Within DFT-PBEsol, Ti3InN in Pm-3m (+0.75% axial strain in the [110] direction) is found to have a mean atomic volume of 14 Å³ per atom.
Ge2SiN4 in P21/m (biaxial ε_∥ = -0.75%, (001) plane) was studied in DFT-PBEsol, where its calculated minimum direct band gap equals 2.988 eV.
Within PBE+U, BaCoFeF7 in C2 is found to have an a of 10.98 Å, a unit cell dimension b of 10.04 Å, a unit-cell edge length c of 5.689 Å and an interaxial angle β in the conventional cell of 117.8 deg.
Within GFN1-xTB (tight binding), β-Si3N4 in P63/m (external pressure of 3 GPa) is found to have a mean atomic volume of 11 Å³ per atom. In the lab, Si3N4 (P63/m) at ambient pressure shows a volume of 10.42 Å³/atom (diffraction).
Within DFT-PBEsol, K2ReCl3Br3 in R3m is found to have a net magnetic moment μ of 0.3 μ_B/atom.
InBAs2 in P3m1 was studied in LAK, where its density of states within about 0.2 eV of the Fermi energy equals 0.093 states/eV per atom.
Within DFT-PBE, SnSi3CGe3 in Cm (biaxial ε_∥ = +1.5%, (001) plane) is found to have a mean atomic volume of 21 Å³ per atom.
Ni7Al2Sn2 in P-6m2 was studied in DFT-PBE, where its formation energy per atom equals -0.3 eV per atom.
Within DFT-PBEsol, NiSb in P63/mmc (from an initial WZ structure) (remark: doubtful) is found to have a mean Fermi speed of 5.576 10⁵ m/s.
paraelectric LiNbO3 in R-3c (external pressure of 5 GPa) was studied in DFT-PBEsol, where its CBM effective mass equals 0.59 m_e.
Within PBE0, SiO2 in C2 is found to have a calculated energy band gap of 8.3 eV. As measured, SiO2 (quartz, P3121) has a band gap of 9.0 eV (approximate).
Pb2HfSnO6 in P4/mmm was studied in DFT-PBEsol, where its a equals 5.769 Å, its unit-cell edge length c equals 4.110 Å, its density equals 9.801 g/cm³ and its average nearest-neighbor distance equals 2.210 Å.
Within DFT (LDA), Ta2Nb3TiC6 in Pm (-3.6% axial strain in the [010] direction) is found to have a density of states within about 0.4 eV of the Fermi energy of 0.340 states/eV per atom.
Within DFT-PBEsol, PbMoO5 in Amm2 is found to have a density of 6.033 g/cm³, an average nearest-neighbor distance of 1.925 Å, an a of 3.788 Å, a unit cell dimension b of 3.768 Å, a unit-cell edge length c of 14.78 Å and a mean Pb-site bond distance (CN = 5) of 2.171 Å.
In3Ga4AlS8 in P3m1 was studied in PBE+D3(BJ), where its harmonic mean of the directional hole effective masses equals 0.420 m_e.
Within GLLB-SC, ScGe2SbSe5 in P3m1 is found to have a harmonic mean of the directional hole effective masses of 0.469 m_e.
In3GaP4 in P-43m was studied in HSEsol (remark: doubtful: it includes the strain energy of another functional's geometry), where its energy relative to the ordered Amm2 structure equals -7.750 meV atom⁻¹.
CoInMnO4 in C2/c was studied in PBE+U, where its formation energy per atom equals -1.8 eV per atom.
Within SevenNet-0 (machine-learned potential), Ti3VO8 in C2/m (+3% axial strain in the [010] direction) is found to have a mean atomic volume of 11 Å³ per atom.
Within rev-vdW-DF2, SnGe3SSe3 in Pm (+3.6% uniaxial strain along [010], other dimensions held) is found to have an average nearest-neighbor distance of 2.571 Å, a min. Ge–1NN distance of 2.402 Å and a longest Ge–X distance (X = first-shell neighbor) of 2.646 Å.
Within PET-MAD-S 1.6 (machine-learned potential), LaPdGa3 in I-4m2 is found to have a formation energy per atom of -0.8 eV per atom.
TaSiC2 in P63mc (-0.75% axial strain in the [1-100] direction) was studied in DFT-PBEsol, where its density of states within about 0.2 eV of the Fermi energy equals 0.360 states/eV per atom, its strain energy E_s equals 0.736 meV atom⁻¹ and its uniaxial tensile stress (negative in compression) equals -2.522 GPa.
Within DFT-PBE, BaSrTi2O6 in Fm-3m is found to have a bulk elastic modulus of 166 GPa.
Within DFT-PBE, Ni6InSn in P4/mmm is found to have a mean atomic volume of 13 Å³ per atom.
Within DFT-PBEsol, AlBAs2 in I212121 (-2% axial strain in the [001] direction) is found to have a mean atomic volume of 18 Å³ per atom.
Within DFT-PBE, VMo3Ge4Si4 in Imm2 (+2.4% (001) biaxial strain, out-of-plane dimension fixed) is found to have an average nearest-neighbor distance of 2.643 Å, a min. Si–1NN distance of 2.606 Å and a longest Si–X distance (X = first-shell neighbor) of 2.790 Å.
SnSi11 in P3m1 (biaxial ε_∥ = -0.75%, (0001) plane) was studied in DFT-r2SCAN, where its strain along the (0001) plane normal equals 0.239 %.
Within DFT-PBE, Sc3BN4 in I4/mmm is found to have a C33 of 587.0 GPa, a C44 of 115.1 GPa, a ν_H of 0.228, a v_L (polycrystal) of 9.043 km s⁻¹, a transverse sound velocity v_t of the polycrystalline aggregate of 5.371 km s⁻¹ and a θ_D from the mean sound velocity of 805.0 K.
Within DFT-PBEsol, In2Ga3N5 in C2 is found to have a mean atomic volume of 13 Å³ per atom.
Within DFT-PBEsol, YFeO3 in P63/mmc (magnetic moments reversed on every other (0001) plane) is found to have a mean atomic volume of 12 Å³ per atom. Measurements on YFeO3 (Pnma) find a volume of 11.19 Å³/atom (diffraction).
Within DFT-PBE, MoC in P63/mmc (on the lattice of MoN) is found to have an average nearest-neighbor distance of 2.176 Å and a mean C-site bond distance (CN = 6) of 2.176 Å.
Within DFT-r2SCAN, a 2D slab of Mo2S3Se (remark: doubtful) is found to have an electron affinity χ of 4.5 eV.